First-principles data

According to r2SCAN, Chevrel-phase YMo6S8 (R-3) has a V/N of 18 Å³ per atom. In experiments on Ca2ZnN2 (I4/mmm), the smallest direct gap is 1.9 eV (crystalline Ca2ZnN2, powder). According to evGW0 from r2SCAN, Ca2ZnN2 (I4/mmm) has a minimum vertical QP gap in eigenvalue-only self-consistent GW with fixed W (evGW0) of 2.44 eV.